Computed values

formula & space group & system & expt. & method & remark & result \\
\hline
orthorhombic Sr$_{2}$HfO$_{4}$ & Pbam & +3% biaxial strain in the (001) plane, other dimensions held & - & PBEsol & without LO-TO splitting & ω$_{max}$(Γ) 595 cm^-1 \\
monoclinic ordered Sn$_{0.125}$Ge$_{0.125}$Si$_{0.75}$ & Pm & +2.25% shear strain between [100] and [001] & - & r2SCAN & without LO-TO splitting & ω$_{max}$(Γ) 498 cm^-1 \\
tetragonal ordered GaP$_{0.25}$As$_{0.5}$Sb$_{0.25}$ & I$\bar{4}$ & -2% uniaxial strain along [110] & - & GFN1-xTB (tight binding) & - & strain energy 2.603 meV per atom; σ (uniaxial, tension positive) -1.723 GPa \\
trigonal CaLaIrCu & P3m1 & - & - & HSE06 & - & lowest zone-center optical phonon frequency (negative if imaginary) 68.38 cm^-1 \\
tetragonal cesium azide (CsN$_{3}$) & P4/mmm & - & - & DD-r2SCANH & - & computed energy gap 6.8 eV \\
hexagonal cobalt carbodiimide (CoCN$_{2}$) & P6$_{3}$/mmc & -3% biaxial strain in the (0001) plane & - & rMS-RPBEl & - & mean density of states in a window of roughly ±0.2 eV centred on E$_{F}$ 0.334 states/eV per atom; strain energy 12.45 meV per atom; average in-plane normal stress (+ tensile, − compressive) -7.081 GPa \\
cubic AuAl & P2$_{1}$3 & on the lattice of PtAl & unstrained AuAl (phase not stated): band gap 0 eV (metallic, no gap) & r2SCAN+SOC & - & computed energy gap 0.0 eV \\
AuCu & Pm-3m & - & AuCu (phase not stated): formation enthalpy -4.46 kcal/mol, or -0.0967 eV/atom (298.15 K) & LDA & - & heat of formation 0.0 eV/atom \\
orthorhombic In$_{2}$Ga$_{3}$BP$_{6}$ & Pmm2 & - & - & PBE0+SOC & - & computed energy gap 1.8 eV \\
orthorhombic MgVO$_{3}$ & Cmcm & +1.6% biaxial strain in the (100) plane & - & PET-OMat-S (machine-learned potential) & without LO-TO splitting & ω$_{max}$(Γ) 924 cm^-1 \\
monoclinic Na$_{2}$SrBr$_{4}$ & C2/m & - & - & r2SCAN & - & computed energy gap 4.9 eV \\
alpha-quartz SiO2 & P3221 & at 8 GPa & SiO2 (quartz, P3121) at ambient pressure: band gap 9.0 eV (approximate) & mBEEF & - & computed energy gap 7.5 eV \\
trigonal boron monoselenide (BSe) & P$\bar{3}$m1 & - & - & HSE06+D3 & - & computed energy gap 2.9 eV \\
hexagonal LaLuNi$_{6}$Cu$_{4}$ & P6/mmm & - & - & N12 & - & mean density of states in a window of roughly ±0.4 eV centred on E$_{F}$ 0.716 states/eV per atom; mixing energy relative to LaNi$_{3}$Cu$_{2}$ and LuNi$_{3}$Cu$_{2}$ in the P6/mmm structure 3.560 meV per atom \\
cubic Ba$_{2}$RuInO$_{6}$ & Fm$\bar{3}$m & - & Ba2RuInO6 (P-3m1): volume 14.34 Å³/atom (diffraction) & HSEsol & not the ground state & atomic volume 13 Å3/atom \\
tetragonal dihafnium silicide (Hf$_{2}$Si) & I4/mcm & +2% uniaxial strain along [110] & - & AM05 & - & mean density of states in a window of roughly ±0.2 eV centred on E$_{F}$ 0.398 states/eV per atom; strain energy 5.244 meV per atom; σ (uniaxial, tension positive) 4.614 GPa \\